LDA run on Nb2PdSe6 [C2/m], neutral missing Se atom (V_Se) (site 3 of 3), 27-atom host supercell finished: electronic density of states near the Fermi level (within about 0.4 eV) = 0.334 states/eV per atom
PET-OMat-S (machine-learned potential) run on Y4HfC5 [I4/m] finished: volume = 16 Å^3/atom
TM run on Zr3Ti5N8 [F222], B substituting for N (site 2 of 5), 1 in 16 (remark: doubtful: it includes the strain energy of another functional's geometry) finished: substitutional energy = 2.4 eV
SevenNet-0+D3(BJ) (machine-learned potential) run on Sb2Se2Te [R3m], S substituting for Se (6-fold site), 1 in 14 finished: substitutional energy = -0.1 eV
optB88-vdW run on CrLaS3 [Pnma] finished: net spin moment = 0.6 μ_B/atom
rVV10 run on WMoS2Te2 [Pm] finished: theoretical minimum direct band gap = 0.939 eV
r²SCAN run on CsLa2O4Rb [P-6m2] finished: a = 3.751 Å, lattice constant c = 13.43 Å
LDA run on C3Nb3Zr [R3m], neutral missing Nb atom (V_Nb) (site 3 of 3), 28-atom host supercell finished: electronic density of states near the Fermi level (within about 0.4 eV) = 0.530 states/eV per atom
HSE03 run on SbTeU [P4/nmm] finished: net spin moment = 0.9 μ_B/atom; vs observed: saturation moment per atom = 0.64 μB (5 K, spontaneous moment from easy-axis magnetisation)
HSE run on MoNbW2 [Fm-3m], (110) slab, film thickness 6.7 Å finished: electronic density of states near the Fermi level (within about 0.2 eV) = 0.857 states/eV per atom
optPBE-vdW run on In2NZr6 [Fm-3m], (111) slab, film thickness 15.4 Å (remark: doubtful: it includes the strain energy of another functional's geometry) finished: γ_surf = 1.6 J m-2
GGA-PBEsol run on A15 W, (110) slab, film thickness 15.1 Å finished: electronic density of states near the Fermi level (within about 0.2 eV) = 0.780 states/eV per atom
rev-vdW-DF2 run on NaO3 [Imm2] finished: electronic density of states near the Fermi level (within about 0.2 eV) = 0.347 states/eV per atom, average electron speed at the Fermi level = 2.166 10⁵ m/s
r²SCAN run on WMoVSe6, neutral Se vacancy (next to 1 V and 2 W) in a sheet, 27-atom cell, from the pure elements finished: energy of formation = 2.9 eV
r²SCAN run on Al2O7V2 [C2/c], (001) slab, film thickness 14.5 Å finished: γ_surf = 1.3 J m-2
BEEF-vdW run on CoAg3Cu2 [P3m1] finished: net spin moment = 0.3 μ_B/atom
HISS run on Ba4Bi2O [I4mm], (100) surface, 5.2 Å film (remark: doubtful: the cells may differ in a second way, such as a distortion that only some of them made, so their differences needn't come from the stated change) finished: theoretical minimum direct band gap = 1.003 eV
HSE run on Ga2Te5 [I4/m], Mn on the Te site (Mn_Te) (4-fold site), 1 out of 20 finished: theoretical width of the largest electronic gap close to E_F = 1.347 eV, theoretical energy separation between the highest filled and lowest empty states = 1.347 eV, total spin moment m_s of the cell = 5 μ_B, maximum spin magnetic moment on a single atom = 4.717 μ_B; vs observed: Ga2Te5 (I4/m): smallest direct gap = 1.36 eV (film, optical absorption corrected for scattering)
PET-OMAD-S+D3(BJ) (machine-learned potential) run on AsSe2 [C2/m], Sb on the Se site (Sb_Se) (site 3 of 4), 1 out of 24 finished: substitutional energy = 0.5 eV
HSE12 run on AlCuNbNi [F-43m], (110) slab, film thickness 6.3 Å finished: work function = 4.6 eV
r²SCAN run on AsMgNaO4 [I-4], Mo on the As site (Mo_As), 1 out of 5 finished: total spin moment m_s of the cell = 1 μ_B
vdW-DF-cx run on Pb8S5Se3 [Pmm2], neutral interstitial Se (Se_i), 32-atom host supercell finished: theoretical width of the largest electronic gap close to E_F = 0.305 eV, theoretical energy separation between the highest filled and lowest empty states = 0.305 eV
r2SCAN+D4 run on Ba2OP2Sr2 [I4/mmm], (100) slab, film thickness 12.1 Å finished: ionization energy = 2.2 eV
GGA-PBEsol run on GaScY, (100) film, thickness: approx. 8 Å, indexing: ordered cell finished: work function = 3.9 eV